Computed values

[DFT-PBE] Bi2Mg2Ba in P-3m1, biaxially strained by -1.5% in the (0001) plane: E(ε) − E(0) = 3.659 meV per atom, average of the two in-plane principal stresses (tension taken as positive) = -1.082 GPa
[DFT-PBEsol] PbGeC2 in P-4m2, uniaxially strained by -1% along [110]: volume = 14.7 Å³/atom
[GW (G0W0@PBE)] HfO2 in Pca21: theoretical smallest direct gap = 6.185 eV; vs lab value: HfO2 (phase not stated): smallest direct gap = 5.9 eV
[revPBE+D3(BJ)] rhombohedral Bi in R-3m: volume = 33.8 Å³/atom; vs lab value: volume = 35.38 Å³/atom (diffraction)
[GFN1-xTB (tight binding)] Si7C3Ge4 in R3m, biaxially strained by -3% in the (0001) plane: density of states N(E) averaged over approximately EF ± 0.4 eV = 0.159 states/eV per atom
[PET-OMat-S (machine-learned potential)] PbBi2Y in P4/mmm: enthalpy of formation = -0.34 eV atom⁻¹
[DFT-PBEsol] CsO in Immm: volume = 25.4 Å³/atom; vs lab value: volume = 26.11 Å³/atom (diffraction)
[DFT-r2SCAN] AlB3N4 in Imm2, at 1 GPa (remark: doubtful): mh* (harmonic average over directions) = 1.133 mₑ